DFT results

YB6 (space group No. 221) by DFT (r2SCAN) → theoretical band gap 0.00 eV
CuMg9O10 (space group C2/m) by r2SCAN+U → theoretical band gap 1.66 eV
AgAsSe (space group Pbcn) by hybrid DFT (HSE06) → theoretical band gap 0.65 eV
half-Heusler ZrPdPb by r2SCANh → theoretical band gap 0.75 eV
Li2B2Se5 (space group No. 15) by HSE06+D3 → theoretical band gap 2.49 eV
SrYScTe4 (space group No. 10) by r2SCAN+rVV10 → theoretical band gap 0.62 eV
AgPbF6 (space group No. 2) by r2SCANh → theoretical band gap 2.22 eV
FeAl6Si2 (space group No. 189) by DFT (r2SCAN) → theoretical band gap 0.00 eV
K2SiAs2 (space group No. 72) by hybrid DFT (HSE06) → theoretical band gap 1.70 eV
LiHgAsO4 (space group No. 82) by hybrid DFT (HSE06) → theoretical band gap 3.35 eV
ZnAlSbTe (space group No. 156) by r2SCAN+rVV10 → theoretical band gap 1.16 eV
pyrochlore Tb2Zr2O7 by hybrid DFT (HSE06) (remark: 4f levels left out) → theoretical band gap 4.43 eV
TiIrGe (space group No. 46) by DFT (r2SCAN) → theoretical band gap 0.00 eV [expt.: TiIrGe (Pnma): band gap 0 eV (a metal, no gap)]
Ba2(BO3)Br (space group No. 164) by hybrid DFT (HSE06) → theoretical band gap 4.89 eV
Na2AgF4 (space group No. 14) by DFT (r2SCAN) → theoretical band gap 1.26 eV
LiBH4 phase III by DFT (r2SCAN) → theoretical band gap 5.94 eV
Li5TiAs3 (space group No. 14) by hybrid DFT (HSE06) → theoretical band gap 1.45 eV
Sc3RhO6 (space group No. 148) by hybrid DFT (HSE06) → theoretical band gap 3.85 eV
anti-La2O3-type Mg3N2 by hybrid DFT (HSE06) → theoretical band gap 2.81 eV [expt.: Mg3N2 (anti-bixbyite, Ia-3): band gap 2.8 eV]
NaCu3F7 (space group No. 15) by r2SCAN+U → theoretical band gap 3.01 eV
FeTa2S6 (space group No. 162) by DFT (r2SCAN) → theoretical band gap 0.00 eV
Mg2Cd3TeS4 (space group No. 5) by DFT (r2SCAN) → theoretical band gap 2.15 eV
MgSeO4 (space group No. 62) by DFT (r2SCAN) → theoretical band gap 4.31 eV
CH2ClF (space group No. 4) by rev-vdW-DF2 → theoretical band gap 5.92 eV
CdAlSbTe (space group No. 160) by hybrid DFT (HSE06) → theoretical band gap 1.78 eV
SiAsS (space group Pnna) by G0W0 with spin-orbit coupling → theoretical band gap 3.34 eV
SbAs3Te6 (space group No. 8) by r2SCAN+rVV10 → theoretical band gap 0.48 eV
InPO4·H2O (space group No. 2) by hybrid DFT (HSE06) → theoretical band gap 5.56 eV
Ba5Ru2O10 (space group No. 194) by hybrid DFT (HSE06) → theoretical band gap 2.34 eV
CaMgS2 (space group No. 166) by hybrid DFT (HSE06) → theoretical band gap 3.80 eV
weinschenkite (YPO4·2H2O) by HSE06+D3 → theoretical band gap 7.87 eV
HgCd4S5 (space group R3m) by hybrid DFT (HSE06) → theoretical band gap 1.54 eV